DFT results

Task: estimate the r2SCAN+D3(BJ)-ATM result for SrHI (No. 129).
Answer: volume 26 Å³/atom
Measurements on SrHI (P4/nmm) find a volume of 26.91 Å³/atom (diffraction).

Task: estimate the PET-OMAD-S (machine-learned potential) result for CaY3Zr2N6 (No. 12).
Answer: volume 13 Å³/atom

Task: estimate the PBEsol result for SrNa2S2 (P-3m1).
Answer: volume 24 Å³/atom

Q: What does r2SCAN give for BeZn3Te4 (No. 215)?
A: The volume is 27 Å³/atom.

Q: What does PET-OMAD-S (machine-learned potential) give for Rh4Cu5 (No. 139)?
A: The volume is 12 Å³/atom.

Task: estimate the PET-OMat-S (machine-learned potential) result for Heusler TaRu2Al (No. 225).
Answer: volume 15 Å³/atom

Q: What does MACE-MPA-0 (machine-learned potential) give for MgCd3HgO5 (No. 8)?
A: The volume is 13 Å³/atom.

Q: What does PET-OMAD-S (machine-learned potential) give for LuLi3Ag2 (No. 12)?
A: The volume is 18 Å³/atom.

Task: estimate the MACE-MPA-0 (machine-learned potential) result for WMoSi2C4 (P3m1).
Answer: volume 12 Å³/atom

Q: What does MACE-MPA-0 (machine-learned potential) give for RuIr (No. 51)?
A: The volume is 14 Å³/atom.

Task: estimate the SevenNet-0 (machine-learned potential) result for CaCu2Zn2 (No. 139).
Answer: volume 18 Å³/atom

Q: What does r2SCAN give for Fe8Sn (I4/mmm) (remark: doubtful: it relaxed to a cell whose proportions differ from the given one's by over 8%)?
A: The volume is 13 Å³/atom.

Task: estimate the r2SCAN+D3(BJ)-ATM result for Zr2Pt2GaBi (I-42d).
Answer: volume 21 Å³/atom

Task: estimate the HSE06 result for ZnCdHg2S3Se (No. 6).
Answer: volume 25 Å³/atom

Q: What does r2SCAN give for CaRuB (P4/nmm)?
A: The volume is 21 Å³/atom.

Task: estimate the PBEsol result for MgZn2WN4 (I-42m).
Answer: volume 12 Å³/atom

Q: What does r2SCAN give for LuCuCoAs2 (F222)?
A: The volume is 16 Å³/atom.

Q: What does PET-MAD-S 1.6 (machine-learned potential) give for CsRbAs3 (No. 69)?
A: The volume is 38 Å³/atom.

Q: What does r2SCAN give for Sc5PBi2As2 (No. 44)?
A: The volume is 23 Å³/atom.

Q: What does PET-OMat-S (machine-learned potential) give for CdSnBeSe3 (No. 11)?
A: The volume is 26 Å³/atom.

Q: What does r2SCAN give for TaZn (No. 129)?
A: The volume is 17 Å³/atom.

Q: What does HSE06 give for TiV2Mn (No. 71)?
A: The volume is 13 Å³/atom.

Q: What does PET-OMat-S (machine-learned potential) give for full-Heusler FeCo2In?
A: The volume is 13 Å³/atom.
When FeCo2In (Fm-3m) is measured, the volume is 11.67 Å³/atom (diffraction).

Q: What does SevenNet-l3i5 (machine-learned potential) give for V11Fe (No. 71)?
A: The volume is 13 Å³/atom.